Simulation summary

crystal & symmetry & system & method & remark & result & experiment \\
\hline
SrCa$_2$N$_2$ & #164 & - & vdW-DF3-opt2 & - & calculated lowest direct bandgap 1.791 eV & - \\
chalcopyrite CdSiP$_2$ & - & under biaxial strain of +0.75% in the (001) plane & RS-DDH & - & calculated lowest direct bandgap 1.869 eV & unstrained CdSiP2 (I-42d): smallest direct gap 2.71 eV (300 K, reflectance spectra) \\
SiO2 & Ia-3d & - & DD-PBE0 & - & calculated lowest direct bandgap 10.63 eV & SiO2 (P42/mnm): optical gap 8.75 eV (single crystal, 290 K, optical absorption threshold) \\
AlGaS$_2$Se & #36 & under biaxial strain of +1.6% in the (010) plane & HSE06+D3 & - & calculated lowest direct bandgap 3.323 eV; direction-averaged hole mass m$_h$ (harmonic mean) 0.832 m0; strain energy 5.229 meV/atom; average of the two in-plane principal stresses (tension taken as positive) 2.577 GPa & - \\
Zr5S4Se6 & P3m1 & - & HSE06+D3(BJ) & - & calculated lowest direct bandgap 1.742 eV & - \\
K$_2$Au$_2$TiTe$_4$ & #21 & - & HSE06 & - & calculated lowest direct bandgap 1.302 eV; median energy of optical excitations 3.901 eV & - \\
Li3BiO4 & I-43m & on the lattice of Li3NbO4 & GW (G0W0@r2SCAN) & - & calculated lowest direct bandgap 3.900 eV & - \\
Ag2ZnSiSSe3 & Cm & - & GW (G0W0@r2SCAN) & - & calculated lowest direct bandgap 1.920 eV & - \\
Cr$_2$Ga$_2$SeS$_5$ & #8 & spins antiparallel between neighbouring (001) planes & HSEsol & - & calculated lowest direct bandgap 2.322 eV; highest spin moment of any atom 3.083 μ_B & - \\
HfSn$_3$SSe$_7$ & #156 & - & MVS & - & calculated lowest direct bandgap 1.841 eV & - \\
PbCdSeTe & #10 & - & r2SCAN & doubtful: the gap is so narrow that the bands may be crossed or inverted & calculated lowest direct bandgap 0.298 eV & - \\
alpha-SrSiO$_3$ & - & - & r2SCAN+D3(BJ) & - & calculated lowest direct bandgap 5.357 eV & - \\
MgCd3Zn2S6 & P3m1 & - & LDA & - & calculated lowest direct bandgap 1.167 eV & - \\
TiSnPtS$_6$ & #156 & - & ωB97X & - & calculated lowest direct bandgap 5.480 eV & - \\
Sn$_2$Hg$_2$S$_3$Te & #160 & - & r2SCAN-L & - & calculated lowest direct bandgap 0.265 eV & - \\
PoSe2 & R-3m & +3% uniaxial strain along [1-100] & M06-2X & - & calculated lowest direct bandgap 2.842 eV & - \\